DFT results

BaSrPdGa (R3m); PET-MAD-S 1.6 (machine-learned potential); cell volume per atom 35.7 Å³ per atom
TiSiO4 (F-43m); hybrid DFT (HSE06); cell volume per atom 20.3 Å³ per atom
tetragonal Hg1 N1 Sc1 Zr2 (P4/mmm); r2SCAN+D3(BJ)+SOC; cell volume per atom 17.5 Å³ per atom
tetragonal F2 Rb1 (I4/mmm); DFT (r2SCAN); cell volume per atom 18.7 Å³ per atom
Y2Ga3Al3 (Pmmm); DFT (LDA); cell volume per atom 18.1 Å³ per atom
cubic Cs1 N2 V1 (Fd$\bar{3}$m); DFT (PBEsol); cell volume per atom 17.7 Å³ per atom
Ba2PCl (R-3m); AM05; cell volume per atom 35.0 Å³ per atom; vs experimental value: volume = 35.15 Å³/atom (diffraction)
rhombohedral ordered Sn$_{0.6}$Si$_{0.3}$Ge$_{0.1}$ (R3m), +1% axial strain in the [11$\bar{2}$0] direction; r2SCAN+rVV10+SOC; cell volume per atom 28.8 Å³ per atom
rhombohedral F6 Ge4 S1 (R3), at 4.5 GPa; SevenNet-l3i5+D3(BJ) (machine-learned potential) (remark: doubtful: it relaxed to a cell whose proportions differ from the given one's by over 8%); cell volume per atom 15.2 Å³ per atom
cubic Ni1 Pd7 (Fm$\bar{3}$m); MACE-MPA-0 (machine-learned potential); cell volume per atom 14.9 Å³ per atom
monoclinic As3 Ga3 In1 Sb1 (Pm); hybrid DFT (HSE06); cell volume per atom 25.7 Å³ per atom
Ag3AsS4 (I-42m); DFT (r2SCAN); cell volume per atom 22.7 Å³ per atom; vs experimental value: Ag3AsS4 (Pmn21): volume = 22.33 Å³/atom (diffraction)
rhombohedral Cr1 Mn3 Mo2 (R$\bar{3}$m), (0001) in-plane biaxial strain of +1%; MACE-MPA-0 (machine-learned potential); cell volume per atom 13.0 Å³ per atom
rhombohedral Al5 As3 N2 (R3m); BEEF-vdW; cell volume per atom 18.0 Å³ per atom
trigonal Al3 Cu1 Ni1 Pt1 (P3m1); DFT (r2SCAN); cell volume per atom 13.0 Å³ per atom
hexagonal Ga1 Ni2 Zn1 (P6$_{3}$/mmc); vdW-DF2; cell volume per atom 14.5 Å³ per atom
Cd3HgTl4Cl4 (I-42m); hybrid DFT (HSE06); cell volume per atom 31.5 Å³ per atom
orthorhombic ordered Sr$_{0.5}$Ba$_{0.5}$Al (Amm2); DFT (PBEsol); cell volume per atom 34.6 Å³ per atom
monoclinic Ge2 O12 Y5 (C2/m); hybrid DFT (HSE06); cell volume per atom 12.6 Å³ per atom
orthorhombic Ag3 Cu2 (Fmmm); BEEF-vdW; cell volume per atom 16.1 Å³ per atom
monoclinic Ca1 Li1 S3 Sc1 (C2/m); r2SCAN+rVV10; cell volume per atom 19.2 Å³ per atom
monoclinic Br3 Cl1 Cs1 In1 Rb2 (Pm); PET-OMat-S (machine-learned potential); cell volume per atom 42.7 Å³ per atom
orthorhombic Mo1 Ni1 Ti2 (Cmmm); hybrid DFT (HSE06); cell volume per atom 14.6 Å³ per atom
half-Heusler HfPdSn (F-43m), -1.2% biaxial strain in the (111) plane; DFT (r2SCAN); cell volume per atom 20.7 Å³ per atom; vs experimental value: unstrained HfPdSn (F-43m): volume = 20.83 Å³/atom (diffraction)
hexagonal Al$_{4}$SiC$_{4}$, +2% axial strain in the [1$\bar{1}$00] direction; AM05; cell volume per atom 11.3 Å³ per atom; vs experimental value: unstrained Al4SiC4 (P63mc): volume = 11.20 Å³/atom (298 K, diffraction)
Ir7Cd (Fm-3m); hybrid DFT (HSE06); cell volume per atom 14.5 Å³ per atom
ScInAl2N4 (C2/m); DFT (r2SCAN); cell volume per atom 10.1 Å³ per atom
CdHg2Zn2O5 (R3m); HISS+SOC; cell volume per atom 14.5 Å³ per atom
trigonal Al1 As1 Ga2 P2 (P3m1), (0001) in-plane biaxial strain of +2.4%; DFT (r2SCAN); cell volume per atom 21.9 Å³ per atom
rhombohedral Ge1 S4 Sb2 (R$\bar{3}$m), (0001) in-plane biaxial strain of -1%; r2SCAN+rVV10; cell volume per atom 22.7 Å³ per atom
hexagonal N3 Ta2 Ti1 (P6$_{3}$/mmc); DFT (r2SCAN); cell volume per atom 10.4 Å³ per atom
AlBP2 (P3m1), +1% uniaxial strain along [1-100]; MS1; cell volume per atom 16.1 Å³ per atom